DFT-PBEsol run on SnPbGe4S2Te4 (space group Cm) finished: shear modulus (Hill average) = 27.78 GPa, Young's modulus (Hill average) = 68.66 GPa, highest zone-centre vibration of the computed cell = 205.4 cm⁻¹, energy of mixing from SnGe2STe2 and PbGe2STe2 in the P3m1 structure = -0.842 meV/atom, Poisson's ratio (Hill average) = 0.236, longitudinal speed of sound in a polycrystal = 3.548 km/s
r²SCAN+SOC run on AlGaLiZn₂ (space group I4̄m2, tetragonal) finished: density of states within about 0.2 eV of the Fermi level = 0.363 states/eV per atom
DFT-PBEsol run on Cr₄NbTi (space group F4̄3m, cubic) finished: volume = 13.2 Å³/atom
MACE-MPA-0 (machine-learned potential) run on TiRuNiAl (space group P4mm) finished: volume = 13.5 Å³/atom
DFT (r2SCAN) run on ordered Hg₀.₂₅Cd₀.₇₅S₀.₂₅Te₀.₇₅ (space group P3m1, trigonal) (remark: doubtful: the gap is so narrow that the bands may be inverted) finished: mean electron mass = 0.05 m_e
DFT-PBEsol run on ordered Mg₀.₂₅Zn₀.₇₅Se₀.₇₅Te₀.₂₅ (space group Pmm2, orthorhombic) finished: lowest optical phonon at the zone centre (negative if imaginary) = 46.94 cm⁻¹
optB88-vdW run on RhSn₂ (space group I4/mcm, tetragonal), at the lattice parameters of CoSn₂ finished: theoretical band gap = 0.00 eV; vs lab value: unstrained RhSn2 (C16, I4/mcm): band gap = 0 eV (a metal, no gap)
PET-OMAD-S (machine-learned potential) run on CsGeH₃ (space group R3m, rhombohedral) finished: lowest optical phonon at the zone centre (negative if imaginary) = 58.64 cm⁻¹
DFT (r2SCAN) run on RbAcTe2 (space group P63/mmc) finished: theoretical band gap = 2.30 eV
r²SCAN0+SOC run on GaNaS₂ (space group I4̄2d, tetragonal), at the lattice parameters of AgGaS₂ finished: theoretical band gap = 5.31 eV
DFT (r2SCAN) run on Au₂CaGe₂ (space group I4/mmm, tetragonal) finished: volume = 20.4 Å³/atom; vs lab value: volume = 20.08 Å³/atom (diffraction)
HSE03 run on ordered Ge₀.₅Si₃.₅C (space group R3m, rhombohedral), biaxially strained by -2% in the (0001) plane finished: theoretical band gap = 0.00 eV
DFT-PBEsol run on PdCu4Bi (space group F-43m) (remark: without LO-TO splitting) finished: top optical phonon = 303 cm-1
SevenNet-0 (machine-learned potential) run on BaCdSr₂ (space group P4mm, tetragonal) finished: energy of formation = -0.21 eV/atom
hybrid DFT (HSE06) run on InPd (space group P6₃/mmc, hexagonal) finished: theoretical band gap = 0.00 eV; vs lab value: InPd (B2, Pm-3m): band gap = 0 eV (a metal, no gap)
DFT-PBEsol run on InAuI2 (space group C2/m) finished: volume = 37.7 Å³/atom
HSE06+BSE run on CdF₆InRb (space group P312, trigonal) finished: binding energy of the lowest direct exciton = 1.943 eV, energy of the lowest bright exciton = 4.577 eV, refractive index at 589 nm with excitons = 1.502
DFT-PBEsol run on GeI₆ScTl (space group P312, trigonal) finished: hole mass (harmonic mean over directions) = 3.545 m_e, shear modulus (Hill average) = 6.24 GPa, Young's modulus (Hill average) = 16.53 GPa, elastic constant C11 = 31.24 GPa, elastic constant C12 = 16.71 GPa
DFT-PBEsol run on Au₄HfZn (space group P1̄, triclinic) finished: density of states within about 0.4 eV of the Fermi level = 0.307 states/eV per atom
DFT (r2SCAN) run on Heusler Co2FeSn (space group Fm-3m) finished: lattice constant a = 5.962 Å, density = 9.165 g/cm³, mean distance to the nearest neighbour = 2.582 Å
r²SCAN+D3(BJ)-ATM run on FrRb2TaO4 (space group I-42m), -1% biaxial strain in the (001) plane finished: volume = 23.4 Å³/atom
DFT-PBEsol run on F₂SSr₂ (space group P3̄m1, trigonal) finished: energy of formation = -3.23 eV/atom
DFT (r2SCAN) run on LiTa₂ (space group P2₁/m, monoclinic), at 15 GPa finished: lattice constant a = 2.624 Å, lattice constant b = 4.585 Å, lattice constant c = 7.665 Å, density = 13.30 g/cm³, mean distance to the nearest neighbour = 2.624 Å, shortest distance from Li to its first shell of neighbours = 2.624 Å
PET-OMAD-S (machine-learned potential) run on C₂Si₃ (space group Cm, monoclinic), +1.6% (001) biaxial strain, out-of-plane dimension fixed finished: lowest optical phonon at the zone centre (negative if imaginary) = 153.9 cm⁻¹